First-principles data

Zr2AlN MAX phase; r²SCAN; plasma energy in r2SCAN 4.08 eV; resistivity at 300 K of a square wire 8 nm wide in r2SCAN 37.4 μΩ cm; phonon-limited resistivity at 77 K by Ziman's formula in r2SCAN 2.66 μΩ cm; Drude lifetime of the electrons at 300 K in r2SCAN 12.0 fs; rise of the phonon-limited resistivity with temperature at 300 K in r2SCAN 0.401 % per K; ratio of the highest to the lowest resistivity by direction in r2SCAN 1.33
NiTe2O5 in Pnma, orthorhombic, gap: HSE06, wavelength: 278, period: 112, width: 34, height: 168; Meep, on r2SCAN+U with the gap of HSE06; wire-grid extinction ratio at 278 nm 11.0 dB; wire-grid transmittance at 278 nm 67 %
B2 MgTl in Pm-3m, cubic; r²SCAN; net magnetic moment 0.0 μB/atom
Sr2GaTaO6 in I4/m, tetragonal; r²SCAN; density 7.07 g/cm³; energy above competing phases -35 meV/atom; cohesive energy 6.19 eV/atom
L12 Zr3Al; r²SCAN; shear modulus 59 GPa; Young's modulus 149 GPa; vs experiment: Young's modulus 135 GPa (L1_2)
tetragonal PbTiO3 in P4mm, tetragonal; r2SCAN+U; bulk modulus 71 GPa; vs experiment: bulk modulus 85.7 GPa (tetragonal perovskite, X-ray diffraction)
In2SnS in I-42d; r2SCAN with spin-orbit coupling; inversion energy by r2SCAN (negative if inverted) 0.04 eV
Bi2In2S5 in P-3m1, trigonal; r2SCAN+rVV10; density 6.13 g/cm³; energy above competing phases 127 meV/atom; cohesive energy 3.34 eV/atom; states at Fermi level 0.13 per eV per atom
Y3CoO6 in R-3; HSE06; theoretical least direct gap 4.51 eV; theoretical band gap with spin-orbit coupling 4.50 eV
GaAl2N3 in Cm, monoclinic; r²SCAN; theoretical Kane energy of the transition across the least direct gap 8.30 eV
minrecordite CaZn(CO3)2, (0001) surface; r²SCAN; surface energy 0.7 J/m2
Li4InSbO6 in C2; r²SCAN; density 4.98 g/cm³; energy above competing phases -6 meV/atom; cohesive energy 4.34 eV/atom
Rh4Zn3As in Im-3m, cubic; r²SCAN; net magnetic moment 0.0 μB/atom
SmAg3Se3 in R-3; HSE06 with independent particles, at long wavelengths; long-wave birefringence by independent particles on HSE06's bands 0.107; long-wave refractive index by independent particles on HSE06's bands 2.73
As2TeS2 in C2/m, monoclinic; HSE06; theoretical band gap 1.4 eV
Ti3SiN4 in Pm-3m, cubic; HSE06; volume 9 Å³/atom
BaY2Te4 in Pnma, orthorhombic; r2SCAN+rVV10 with the gap of HSE06, with independent particles; highest principal long-wave refractive index 2.75; energy of the single oscillator that stands for its dispersion 4.3 eV
BaLa2ZnO5 in I4/mcm; r2SCAN, at 300 K with vibrations; volume at 300 K with vibrations by r2SCAN 15.58 Å³ per atom; vs experiment: volume 15.37 Å³/atom (diffraction)
chalcopyrite BeSnAs2; PBEsol, with HSE06's band energies; momentum relaxation time of holes 140 fs; hole mobility along c, where the crystal is tetragonal, trigonal or hexagonal 530 cm²/(V s); hole mobility from full matrix elements, along the best axis 810 cm²/(V s); size of the Seebeck coefficient with 10¹⁸ holes per cm³, by that model 320 μV/K; holes' density-of-states mass on HSE06's bands 0.30 mₑ; electron mobility in the basal plane, where the crystal is tetragonal, trigonal or hexagonal 470 cm²/(V s)
YNi3Si2 in Imma; r²SCAN; volume 14 Å³/atom
CrB-type SrSi in Cmcm, gap: HSE06, wavelength: 260, period: 100, width: 30, height: 150; r2SCAN, with independent particles; film's refractive index n at 260 nm 1.81; film's extinction coefficient k at 260 nm 2.23
CoGeS in P2_1/c, monoclinic; r²SCAN; formation energy -0.4 eV/atom
alpha-GeSe in Pnma, orthorhombic, temperature: 300, bands: hse06, carriers: holes, doping: 19; strained cells' levels (r2SCAN, without spin-orbit coupling); holes' deformation potential 2.3 eV
Mn7F16 in C2/m, monoclinic; r²SCAN; volume 13 Å³/atom
rocksalt SrO in Fm-3m, cubic; HSE06; lattice thermal conductivity along a at 300 K by the Boltzmann equation in HSE06 11.68 W/(m K); lattice thermal conductivity along b at 300 K by the Boltzmann equation in HSE06 11.68 W/(m K); lattice thermal conductivity along c at 300 K by the Boltzmann equation in HSE06 11.68 W/(m K); free path beyond which half of the heat is carried at 300 K by the Boltzmann equation in HSE06 70.4 nm; mean lattice thermal conductivity with one isotope of each element at 300 K by the Boltzmann equation in HSE06 11.72 W/(m K); share of the heat-carrying phonons' scattering that is by four-phonon collisions at 300 K by the Boltzmann equation in HSE06 12.2 %; vs experiment: thermal conductivity 10 W/(m K) (ceramic, 298 K), thermal conductivity 10 W/(m K) (300 K)
MnPdO4 in Cmmm; r²SCAN; density 6.31 g/cm³; energy above competing phases 36 meV/atom; cohesive energy 4.31 eV/atom
Y2O2Te in C2/c, monoclinic, temperature: 300; r²SCAN; lattice thermal conductivity along c at 300 K by the Boltzmann equation in r2SCAN 6.24 W/(m K); rise in the lattice thermal conductivity in r2SCAN at 300 K with one isotope of each element 0.85 %
Pd6Cu7 in P63/mmc; r2SCAN, with independent particles; film's extinction coefficient k at 365 nm 3.03; film's refractive index n at 365 nm 2.01
Rb2Au3In in Pmma, orthorhombic; r²SCAN; shear modulus 18 GPa; Young's modulus 47 GPa
SrRhGe2 in Cmcm, (131) surface; r²SCAN (remark: perhaps lowered by a distortion); surface energy 0.9 J/m2
Nb2NiAs in P2_1/m, monoclinic, (100) surface, spin-unpolarized; r²SCAN; surface energy 1.9 J/m2
MgRhP in Pnma, orthorhombic; r2SCAN+rVV10; theoretical band gap 0.0 eV